Computed values

Compound	Symmetry	Case	experiment	Method	Remark	Result
Ni$_3$In	Pm-3m, no. 221	scandium-on-nickel substitution, sublattice concentration 1/24	-	TM	doubtful: it includes the strain energy of another functional's geometry	substitution energy -0.53 eV
orthorhombic calcium zirconate	-	carbon-on-oxygen substitution (3-fold site), sublattice concentration 1/24	-	DFT (PBEsol)	doubtful: two programs disagree under PBEsol	largest spin moment on one atom 1.099 μB
Ag$_5$Cu$_4$ (10-10) surface	P31m, no. 157	thickness t = 16.5 Å	-	r2SCAN meta-GGA	-	mean distance to the nearest neighbour 2.578 Å; distance between the film's outermost nuclei 15.47 Å; shortest distance between two atoms 2.403 Å
Ta$_2$V$_3$W	R-3m, no. 166	neutral interstitial oxygen, 24-atom supercell	-	HSE06 hybrid DFT	doubtful: the average over energy may be far from the value at the Fermi level itself, and can even change the other way	density of states within about 0.4 eV of the Fermi level 0.381 states/eV per atom
MnPt$_3$	P6$_3$/mmc, no. 194	chromium-on-manganese substitution, x_Cr = 25%	-	DFT (PBEsol)	-	density of states within about 0.4 eV of the Fermi level 1.091 states/eV per atom; spin polarisation near the Fermi level 37.72 %; net spin moment of the cell 14.5 μB; largest spin moment on one atom 3.712 μB
CsVSe2	C2/c	(001) surface, 8.0 Å film	-	r2SCAN meta-GGA	-	electron affinity 3.78 eV
tantalum pentoxide	Cmmm, no. 65	neutral interstitial carbon, supercell size: 28 atoms, reference: pure elements	-	DFT (PBEsol)	-	defect formation energy 3.72 eV
ordered Sn$_{0.5}$Ge$_{0.5}$Te	Fdd2, no. 43	neutral tin antisite on the germanium site, supercell size: 32 atoms, reference: pure elements	-	DFT (PBEsol)	-	defect formation energy -0.41 eV
Sc2In3Ga3N8	Cm	neutral Sc vacancy (site 2 of 2), 32-atom cell	-	r2SCAN meta-GGA	doubtful: the cell, or its vacuum, may be too small for this result	computed widest gap near the Fermi level 0.718 eV; computed gap between filled and empty levels 0.718 eV
CsHSe (110) surface	P2$_1$/m, no. 11	thickness t = 10.8 Å	-	mBEEF	-	electron affinity 1.28 eV
MnRhNiAl (110) surface	F-43m, no. 216	thickness t = 8.3 Å	-	DFT (PBEsol)	-	net moment 1.05 μB per atom
CoPd$_2$Ni$_5$	C2/m, no. 12	-	-	r2SCAN meta-GGA	-	net moment 0.78 μB per atom
ZrRuAl	P-62m	-	-	HSE06 hybrid DFT	doubtful: it includes the strain energy of another functional's geometry	energy of formation -0.76 eV per atom
Ca$_4$BiTe$_2$I	I4/mmm, no. 139	-	-	DFT (PBEsol)	-	lowest optical phonon at the zone centre (negative if imaginary) 47.32 cm⁻¹
In2Ga2STe3	R3m	-	-	SevenNet-l3i5 (machine-learned potential)	-	shear modulus (Hill average) 18.81 GPa; Young's modulus (Hill average) 49.15 GPa; elastic constant C11 68.08 GPa; elastic constant C12 30.59 GPa; elastic constant C13 32.03 GPa; elastic constant C33 56.39 GPa
ordered Hf$_{0.5}$Ti$_{0.5}$O$_2$	Pnc2, no. 30	palladium-on-titanium substitution, sublattice concentration 1/4	-	r2SCAN meta-GGA	-	lattice constant a 5.074 Å; lattice constant b 4.762 Å; lattice constant c 5.612 Å; mean distance from the doped site to its 4 nearest neighbours 2.001 Å; change in volume per atom 0.218 %
BaVAsO$_6$ (11-20) surface	P312, no. 149	thickness t = 7.5 Å	-	HSE06 hybrid DFT	-	surface energy 0.43 J/m²
CoNiW2P4	P-3m1	(10-10) surface, 8.6 Å film	-	HISS	-	density of states within about 0.2 eV of the Fermi level 0.316 states/eV per atom
HfTi2Sb	Cmcm	(110) surface, 7.6 Å film	-	HSE06 hybrid DFT	-	work function 3.62 eV
AgCu$_2$	Fd-3m, no. 227	neutral copper antisite on the silver site, 48-atom supercell	-	DFT-LDA	-	density of states within about 0.4 eV of the Fermi level 0.293 states/eV per atom
Mn$_2$NiO$_8$	P-3, no. 147	ultrathin sheet, 1L	-	rVV10	-	cleavage energy 0.32 J/m²
Ba$_2$YZrO$_6$	C2/m, no. 12	neutral oxygen vacancy (4-fold site), supercell size: 30 atoms, reference: pure elements	-	HSE06 hybrid DFT	doubtful: it includes the strain energy of another functional's geometry	defect formation energy -1.88 eV
LaInOSe$_2$ (101) surface	P4/nmm, no. 129	thickness t = 7.8 Å	-	MACE-MPA-0 (machine-learned potential)	-	surface energy 0.46 J/m²
Ba$_2$PI	R-3m, no. 166	-	-	MACE-MPA-0 (machine-learned potential)	without LO-TO splitting	top optical phonon 180 cm⁻¹
ordered GeSe$_{0.5}$Te$_{0.5}$ (11-20) surface	R3m, no. 160	thickness t = 6.1 Å	-	DFT-LDA	-	ionization potential 5.19 eV
VMoAs4	Cm	-	-	r2SCAN meta-GGA	-	lattice constant a 9.072 Å; lattice constant b 3.325 Å; lattice constant c 7.561 Å; density 7.482 g/cm³; mean distance to the nearest neighbour 2.544 Å; β of the conventional cell 119.6 °
Sc6AsP2Sb3	C2/m	neutral Sb-on-P antisite, 36-atom cell, from the pure elements	-	HSE06 hybrid DFT	doubtful: it includes the strain energy of another functional's geometry	defect formation energy 1.27 eV
MnNiCu$_2$	I-4m2, no. 119	-	-	MS-B86bl	-	density of states within about 0.2 eV of the Fermi level 0.388 states/eV per atom; mean Fermi velocity 5.967 10⁵ m/s; spin polarisation near the Fermi level -10.78 %; largest spin moment on one atom 3.724 μB
protactinium tetrachloride	I4$_1$/amd, no. 141	-	volume 26.25 Å³/atom (diffraction)	SevenNet-0 (machine-learned potential)	-	volume 27.6 Å³ per atom
B$_2$NAs	C2, no. 5	ultrathin sheet, 2-layer stack	-	r²SCAN+D3(BJ)	-	electron affinity 3.68 eV
Ca$_3$Cu$_7$Zn$_2$	R-3m, no. 166	-	-	MACE-MPA-0 (machine-learned potential)	-	elastic constant C44 26.26 GPa; Poisson's ratio (Hill average) 0.323; longitudinal speed of sound in a polycrystal 4.168 km/s; transverse speed of sound in a polycrystal 2.131 km/s; elastic Debye temperature 276.5 K
ordered Sn$_{0.5}$Si$_{1.5}$GeC	Pm, no. 6	-	-	r2SCAN meta-GGA	doubtful	density of states within about 0.4 eV of the Fermi level 0.270 states/eV per atom